Computed values

With r²SCAN, we obtain for monoclinic AlAu₄Ag₄ (Cm, monoclinic) (under biaxial strain of +1% in the (001) plane) a unit-cell edge length a of 12.27 angstrom, a length of lattice vector b of 4.187 angstrom, a c-axis length of 8.595 angstrom, a density ρ of 13.38 g cm⁻³, an average nearest-neighbour interatomic distance of 2.796 angstrom and a shortest Ag–neighbor distance in the first coordination shell of 2.782 angstrom. With GGA-PBEsol, we obtain for LaCrC2 (Amm2) (at 4 GPa) a unit-cell edge length a of 4.024 angstrom, a length of lattice vector b of 4.620 angstrom, a c-axis length of 5.917 angstrom, a density ρ of 6.489 g cm⁻³, an average nearest-neighbour interatomic distance of 1.865 angstrom and a shortest C–neighbor distance in the first coordination shell of 1.439 angstrom. In the lab, C12H10Cl2HgN2O4 (P-1) shows a = 3.83, b = 6.563, c = 14.583 Å (single crystal, 298 K, single-crystal X-ray diffraction, on the paper's own axes). With HSE06+D3, we obtain for triclinic C₁₂H₁₀Cl₂HgN₂O₄ (P1̄, triclinic) (under biaxial strain of -3% in the (001) plane) a unit-cell edge length a of 3.742 angstrom, a length of lattice vector b of 6.175 angstrom, a c-axis length of 15.08 angstrom, a density ρ of 2.541 g cm⁻³, an average nearest-neighbour interatomic distance of 1.256 angstrom and a shortest Hg–neighbor distance in the first coordination shell of 2.398 angstrom. Calculations on orthorhombic Pd₁₁Mn (Immm, orthorhombic) (under biaxial strain of +0.8% in the (001) plane) with GGA-PBEsol (remark: not the ground state) yield a unit-cell edge length a of 3.896 angstrom, a length of lattice vector b of 7.808 angstrom, a c-axis length of 11.47 angstrom, a density ρ of 11.67 g cm⁻³, an average nearest-neighbour interatomic distance of 2.703 angstrom and a shortest Pd–neighbor distance in the first coordination shell of 2.692 angstrom. Calculations on trigonal W₃TaS₇Te (P3m1, trigonal) (-1.5% [112̄0] uniaxial strain) with r²SCAN+D3(BJ) yield a unit-cell edge length a of 3.245 angstrom, a c-axis length of 25.17 angstrom, a density ρ of 7.920 g cm⁻³, an average nearest-neighbour interatomic distance of 2.441 angstrom, a shortest S–neighbor distance in the first coordination shell of 2.395 angstrom and a longest S–X distance (X = first-shell neighbor) of 2.454 angstrom. Calculations on trigonal FeLaN₂ (P3₁21, trigonal) with r²SCAN yield a unit-cell edge length a of 5.544 angstrom, a c-axis length of 6.520 angstrom, a density ρ of 6.393 g cm⁻³ and an average nearest-neighbour interatomic distance of 2.010 angstrom. With HSE, we obtain for a two-dimensional structure of GaB₃N₂P₂ (+2% in-plane uniaxial strain perpendicular to the shortest lattice vector) a unit-cell edge length a of 3.047 angstrom, a length of lattice vector b of 5.354 angstrom, an average nearest-neighbour interatomic distance of 1.618 angstrom, a thickness between the outermost atoms of 3.327 angstrom, a shortest N–neighbor distance in the first coordination shell of 1.377 angstrom and a longest N–X distance (X = first-shell neighbor) of 1.430 angstrom. Calculations on tetragonal Fe₂LaBaO₅ (P4/mmm, tetragonal) (non-spin-polarized) with GGA-PBEsol yield a unit-cell edge length a of 3.831 angstrom, a c-axis length of 7.488 angstrom, a density ρ of 7.072 g cm⁻³ and an average nearest-neighbour interatomic distance of 2.060 angstrom. Calculations on cubic Mn₄MoTi (F4̄3m, cubic) with r²SCAN yield a unit-cell edge length a of 6.651 angstrom, a density ρ of 8.210 g cm⁻³ and an average nearest-neighbour interatomic distance of 2.471 angstrom. With r²SCAN, we obtain for monoclinic BiCaSe₂Br (C2/m, monoclinic) (under biaxial strain of -0.75% in the (001) plane) a unit-cell edge length a of 13.84 angstrom, a length of lattice vector b of 4.145 angstrom, a c-axis length of 10.61 angstrom, a density ρ of 5.318 g cm⁻³, an average nearest-neighbour interatomic distance of 2.809 angstrom and a shortest Se–neighbor distance in the first coordination shell of 2.725 angstrom. Calculations on tetragonal MnPt₄Fe₅ (P4/mmm, tetragonal) with GGA-PBEsol yield a unit-cell edge length a of 2.687 angstrom, a c-axis length of 18.24 angstrom, a density ρ of 14.05 g cm⁻³ and an average nearest-neighbour interatomic distance of 2.619 angstrom. Calculations on rhombohedral GaAlZr₁₂O₂ (R3̄, rhombohedral) with r²SCAN yield a unit-cell edge length a of 8.476 angstrom, a c-axis length of 15.24 angstrom, a density ρ of 6.429 g cm⁻³, an average nearest-neighbour interatomic distance of 2.370 angstrom, a shortest O–neighbor distance in the first coordination shell of 2.270 angstrom and a longest O–X distance (X = first-shell neighbor) of 2.273 angstrom.